DFT results

Calculations on β-cesium lead tribromide with TASK yield a hole eff. mass (directional harmonic avg.) of 0.282 m₀. Experiment gives CsPbBr3 (Pnma) a hole mass of 0.26 m_e (angle-resolved photoelectron spectroscopy). Calculations on B4P3As (R3m) with TASK yield an electron effective mass m* of 0.29 m₀. Calculations on C3H3P7S3 (P-1) with rVV10 yield a bulk modulus of 14 GPa. With PBEsol, we obtain for HfAu2K2Te4 (C222) (remark: doubtful) an electron effective mass m* of 0.39 m₀. With LDA, we obtain for C2H12Ga2N2 (P21/c) a theoretical band gap of 4.48 eV. With r2SCAN, we obtain for cubic FeCsO2 (remark: not the ground state) a magnetization M of 1.25 μB/atom. With SevenNet-l3i5 (machine-learned potential), we obtain for ScB4N5 (I-4) a lowest Γ-point phonon frequency excluding acoustic modes (imaginary reported as negative) of 283.6 cm-1. With PBEsol+DMFT, we obtain for TiHfCd2O6 (R3) (-3% uniaxial strain along [0001]) a maximum long-time d-shell magnetic moment in the paramagnetic phase of 0.000 μB and a largest instantaneous d-electron local moment of 1.165 μB. With PBEsol+DMFT, we obtain for Pt12CuMnTa2 (I4/mmm) (+0.5% biaxial strain in the (001) plane) a theoretical band gap of 0.00 eV. Calculations on Ba2HgAsBi (Cmc21) with AM05 (remark: doubtful: it includes the strain energy of another functional's geometry) yield an E_f of -0.83 eV/atom. Calculations on PbTi5Si2 (I4/mcm) with PBEsol yield a near-Fermi-level density of states (DOS, window half-width ≈ 0.4 eV) of 1.128 states/eV per atom. Calculations on TaRb3S4 (I-43m) with PET-OMat-S (machine-learned potential) yield an E_f of -1.25 eV/atom. With MACE-MPA-0 (machine-learned potential), we obtain for V2NiS6 (C2/m) (remark: doubtful: it includes the strain energy of another functional's geometry) an E_f of -0.60 eV/atom. With HSEsol, we obtain for IrLi2AgH6 (P-3m1) (-0.5% biaxial strain in the (0001) plane) a theoretical direct gap Eg,dir of 3.656 eV. With PBEsol, we obtain for ZnPt2Fe (P4/mmm) (-1.2% biaxial strain in the (001) plane) a theoretical band gap of 0.00 eV. With SevenNet-l3i5 (machine-learned potential), we obtain for SnAu4Sb (P4mm) (remark: doubtful: it relaxed to a cell whose proportions differ from the given one's by over 8%) an E_f of -0.07 eV/atom.